Computed values

DFT-PBEsol predicts that TlCu7O4 (No. 10) has a calculated min. direct gap of 0.553 eV.
PBE+D3(BJ) predicts that InGa7Se7S (No. 156) has a heat of formation of -0.55 eV per atom.
TASK gives Mo2SSe2Te (No. 156) a calculated min. direct gap of 0.811 eV.
DFT-r2SCAN predicts that SnGeSi2O8 (Imm2) (+0.5% uniaxial strain along [010]) has a longest Ge bond length in the first coordination shell of 1.927 angstrom and a strain averaged over the two transverse directions of -0.046 %.
DFT-PBE gives Ti3TaSi8 (No. 8) a heat of formation of -0.50 eV per atom.
SCAN gives GaAsP2S6 (No. 4) a CBM effective mass of 0.85 m₀.
PBE+D3(BJ) gives NbMoReWS8 (Pmm2) (+2% biaxial strain in the (010) plane) a DOS within ~0.4 eV of EF of 0.342 states/eV per atom, a strain energy of 9.295 meV/atom and a mean in-plane normal stress in the tension-positive convention of 4.497 GPa.
DFT-r2SCAN gives Hf2Pb3C3Sn2 (R3m) a DOS within ~0.2 eV of EF of 0.466 states/eV per atom.
MACE-MPA-0 (machine-learned potential) predicts that CaTiO2Se (No. 123) has a G_VRH of 56.52 GPa, a VRH-averaged elastic modulus E of 142.8 GPa, a C11 of 278.8 GPa, a C12 of 114.4 GPa, a C13 of 23.80 GPa and a C33 of 128.6 GPa.
DFT-PBEsol gives Si2CGe (I-42d) (+1.5% biaxial strain in the (100) plane) a lowest q = 0 optical phonon frequency ν_opt (minus sign if imaginary) of 145.0 cm^-1.
PET-OMat-S (machine-learned potential) gives Zn2SSe (P3m1) a cell volume per atom of 21.9 Å³/atom.
MACE-MPA-0 (machine-learned potential) gives HfZr2Ni3Al3 (Amm2) (+1.5% biaxial strain in the (001) plane) a strain energy of 4.512 meV/atom and a mean in-plane normal stress in the tension-positive convention of 2.950 GPa.
rev-vdW-DF2 gives RuAsP (No. 31) a calculated Eg of 0.34 eV. Measurements on RuAsP (phase not stated) find an optical gap of 0.8 eV (298 K, approximate, sintered powder, diffuse reflectance).
vdW-DF2 gives CrFeBr4 (No. 8) a DOS within ~0.2 eV of EF of 0.639 states/eV per atom, a spin polarization ratio near the Fermi energy of -53.29 % and a maximum atom-resolved spin moment of 3.949 Bohr magnetons.
DFT-PBE predicts that TiCoSi (No. 62) (-1.5% strain applied along the [010] axis) has a longest Si bond length in the first coordination shell of 2.630 angstrom and a strain averaged over the two transverse directions of 0.500 %.
DFT-PBEsol predicts that wurtzite MgTe (P63mc) has a G_VRH of 11.13 GPa, a VRH-averaged elastic modulus E of 30.31 GPa, a C11 of 52.54 GPa, a C12 of 31.01 GPa and a C13 of 26.29 GPa.
DFT-r2SCAN gives Ti3Mo3Co7 (No. 160) (biaxially strained by -1.5% in the (11-20) plane) a cell volume per atom of 12.2 Å³/atom.
GFN1-xTB (tight binding) predicts that willemite-II silicon nitride (+2.4% strain applied along the [001] axis) has a strain energy of 3.668 meV/atom and a uniaxial stress σ (positive in tension) of 4.789 GPa.
vdW-DF-cx gives Hf3TaN4 (R-3m) a DOS within ~0.2 eV of EF of 0.340 states/eV per atom.
WC predicts that Nb3Se4 (No. 176) has a DOS within ~0.4 eV of EF of 0.470 states/eV per atom.
bond-order (force field) gives wurtzite CdTe (P63mc) (-1.5% uniaxial strain along [0001], other dimensions held) a strain energy of 1.552 meV/atom and a uniaxial stress σ (positive in tension) of -0.979 GPa.
DFT-PBEsol gives NbCrC (No. 156) a heat of formation of -0.28 eV per atom.
SCAN gives MgTiO3 (magnesium titanate) (No. 99) a cell volume per atom of 12.3 Å³/atom. In the lab, MgTiO3 (R-3) shows a volume of 10.25 Å³/atom (diffraction).
DFT-PBEsol predicts that MgCdZn2O4 (No. 38) (ε = +2% along [100], all other strain components zero) has a calculated min. direct gap of 0.667 eV.
RPBE predicts that Ag2In (No. 194) (remark: doubtful: it includes the strain energy of another functional's geometry) has a heat of formation of 0.05 eV per atom.
DFT-PBE predicts that RuPb2TaO6 (No. 225) has a heat of formation of -1.59 eV per atom.
DFT (LDA) gives InPS4 (No. 82) (biaxially strained by -2% in the (001) plane) a strain energy of 1.552 meV/atom and a mean in-plane normal stress in the tension-positive convention of -0.476 GPa.
PBE0@PBE predicts that an atomically thin sheet of AlBN2 has a calculated min. direct gap of 5.362 eV.
DFT-r2SCAN predicts that γ′-Fe4C (magnetic ordering: ferromagnetic) has a magnetic moment per atom of 2.09 μ_B/atom.
GFN1-xTB (tight binding) gives Ga2AlP2As (No. 156) a G_VRH of 33.90 GPa, a VRH-averaged elastic modulus E of 86.51 GPa, a C11 of 118.2 GPa, a C12 of 44.83 GPa, a C13 of 34.34 GPa and a C33 of 116.3 GPa.
DFT-PBE predicts that an atomically thin sheet of WMoSe4 (biaxial in-plane strain ε = +1%) has an orientationally averaged effective hole mass (harmonic average) of 0.524 m₀, a strain energy of 2.437 meV/atom and an average in-plane stress (tensile positive) of 1.329 N/m.
DFT-r2SCAN gives Pb2Hg2Se3Te (Pm) (remark: doubtful: it includes the strain energy of another functional's geometry) a heat of formation of -0.38 eV per atom.